Calculated properties

FrBiN2 (francium bismuth nitride) (No. 227) was studied in r²SCAN, where its volume equals 27.3 Å³ per atom.
Within GGA-PBEsol, Pb4MgS4Se (No. 166) is found to have a volume of 24.6 Å³ per atom.
Within GGA-PBEsol, MgAg2SnTe4 (magnesium silver tin telluride) (No. 82) is found to have a lattice constant a of 6.407 Å, a lattice constant c of 12.71 Å, a density of 5.529 g/cm³ and a mean distance to the nearest neighbour of 2.751 Å.
Within r²SCAN, NbAu2 intermetallic (No. 191) (4 GPa) is found to have a volume of 16.9 Å³ per atom. Measurements on NbAu2 (P6/mmm) at ambient pressure find a volume of 16.69 Å³/atom (diffraction).
HfV2Se4 (Imma) was studied in r²SCAN, where its calculated band gap equals 0.37 eV.
Within r²SCAN, AlW2Mo5 intermetallic (No. 139) (remark: without LO-TO splitting) is found to have a top optical phonon of 324 cm⁻¹.
SrMgPt2Al intermetallic (No. 119) (fixed CaMgPt2Al cell) was studied in HSE, where its lowest optical phonon at the zone centre (negative if imaginary) equals 100.6 cm⁻¹.
NbRuIrCo intermetallic (No. 47) was studied in MACE-MPA-0 (machine-learned potential) (remark: without LO-TO splitting), where its top optical phonon equals 200 cm⁻¹.
Within r²SCAN, TiNbSi4 (titanium niobium silicide) (No. 22) is found to have an energy of formation of -0.54 eV per atom.
Si3Al5 (No. 65) was studied in HISS+SOC, where its calculated band gap equals 0.00 eV.
Ni2CuAl intermetallic (No. 123) was studied in HSE, where its density of states within about 0.2 eV of the Fermi level equals 0.174 states/eV per atom and its mean Fermi velocity equals 6.374 10⁵ m/s.
Within DFT-LDA, Mn2Al2SiGe (No. 74) is found to have a net moment of 0.61 μB per atom.
CdMgSSe (Pmm2) was studied in GGA-PBEsol, where its volume equals 25.3 Å³ per atom.
Li2PbSnCl6 (lithium lead tin chloride) (No. 146) was studied in HISS, where its calculated band gap equals 4.84 eV.
Within r²SCAN, Sr3Ti2ZrO9 (strontium titanium zirconium oxide) (No. 164) (biaxially strained by +2.4% in the (0001) plane) is found to have a strain normal to the (0001) plane of -1.623 %.
MgMoPt6 intermetallic (No. 123) was studied in PET-OMAD-S (machine-learned potential), where its lowest optical phonon at the zone centre (negative if imaginary) equals 89.35 cm⁻¹.